| Crystal | Space group | System | Method | Remark | Result | lab value |
|---|---|---|---|---|---|---|
| SnS (tin sulfide) | - | two-dimensional (2D) nanosheet | PBEsol | - | ionisation energy 4.45 eV | - |
| W | - | - | LDA | - | electronic DOS in a window of about ±0.2 eV centered on the Fermi energy 0.475 states/eV per atom; Fermi velocity averaged over the Fermi surface 8.444 10⁵ m/s; G<sub>VRH</sub> 160.4 GPa; Hill Young's modulus E<sub>H</sub> 415.3 GPa; elastic stiffness c11 570.2 GPa; elastic stiffness c12 220.2 GPa | shear modulus 157 GPa (polycrystal, 298 K), Young's modulus 407 GPa (bcc, 293 K), C11 501 GPa (bcc, single crystal, 298 K), C12 198 GPa (cubic, single crystal, 293 K) |
| Sc3AlN4 | C2/m | +2.25% shear strain between [100] and [010] | PBE | - | lowest q = 0 optical phonon frequency ν<sub>opt</sub> (minus sign if imaginary) 180.8 cm⁻¹ | - |
| ScBCO | - | two-dimensional (2D) nanosheet, lattice fixed to that of GaBCO | HSE06 | doubtful | electron affinity χ 4.33 eV | - |
| CoCu | R-3m | at 10 GPa | MACE-MPA-0 (machine-learned potential) | - | H − H(Cmmm) -58.72 meV atom⁻¹ | - |
| Ni | - | - | LDA | - | elastic stiffness c12 212.1 GPa; elastic stiffness c44 156.3 GPa; highest spin magnetic moment among all atomic sites 0.622 μB; Poisson's ratio (Hill) 0.309; aggregate compressional wave velocity V<sub>P</sub> 6.509 km/s; aggregate shear-wave velocity V<sub>S</sub> 3.422 km/s | C12 147.3 GPa (single crystal, 293 K, adiabatic), C44 123.5 GPa (fcc, single crystal, 300 K, adiabatic), ordered moment 0.62 μB (for Ni, neutron scattering), Poisson's ratio 0.312 (293 K, unmagnetised, soft), longitudinal speed of sound 5850 m/s, transverse speed of sound 3 km/s (polycrystal, 295 K) |
| wurtzite CdSe | P63mc | - | HSE06 | - | calculated band-gap energy 1.17 eV | band gap 1.7 eV (bulk) |
| rock-salt LiBr | Fm-3m | - | PBE+D3(BJ) | - | V/N 19.5 A^3/atom | volume 20.81 Å³/atom (diffraction) |
| cubic GaN | - | - | LDA | - | directional harmonic mean hole mass ⟨1/m<sub>h</sub>*⟩⁻¹ 0.351 m₀ | GaN (hexagonal, P63mc): hole mass 0.8 m_e (300 K) |
| CrNiTe<sub>2</sub> (chromium nickel telluride) | R3m | - | BLYP | doubtful | V/N 28.4 A^3/atom | - |
| CuGaO<sub>2</sub> (copper gallium oxide) | I4mm | - | PBE+D3(BJ) | - | formation energy per atom -0.80 eV atom⁻¹ | - |
| CuAu-ordered Ga2SbAs | P-4m2 | - | PBE | - | V/N 26.8 A^3/atom | - |